formula  symmetry  observed  functional  remark  net magnetic moment [μB/atom]
Hg2MnF6  P-31m, no. 162  -  r²SCAN+U  -  0.00
Cd2AuScTe4  R3m, no. 160  -  DFT (r2SCAN)  -  0.00
SrCrF4  I4/mcm, no. 140  -  r²SCAN+rVV10  the magnetic order is undecided  0.67
Y3Ni2Zn2Si4  C2/m, no. 12  -  DFT (r2SCAN)  -  0.00
Cs2CdPdBr6  Fm-3m, no. 225  -  r²SCAN+rVV10  -  0.00
LaCoPO  P4/nmm, no. 129  saturation moment per atom = 0.075 μB (1111-type tetragonal, powder, 5 K, SQUID dc magnetization)  DFT (r2SCAN)  the magnetic order is undecided  0.14
RbClO4  I-42m, no. 121  -  rev-vdW-DF2  -  0.00
Li3ZnScS4  Pm, no. 6  -  DFT (r2SCAN)  -  0.00
AgSnF8  Cc, no. 9  -  DFT (r2SCAN)  -  0.00
TlBiP2S6  P21, no. 4  -  DFT (r2SCAN)  -  0.00
RbAu2TaTe4  P2, no. 3  -  DFT (r2SCAN)  -  0.00
Y2Ta3Si2B2  P21/c, no. 14  -  DFT-PBE  -  0.00
V3CAs  Cmcm, no. 63  -  DFT-PBE  -  0.00
Zr3NbCo2  Fmm2  -  DFT-PBE  -  0.00
RbCrTe3  P63/mmc, no. 194  -  DFT-PBE  -  0.00
Sr3MnTiO7  I4mm  -  r²SCAN+U  -  0.00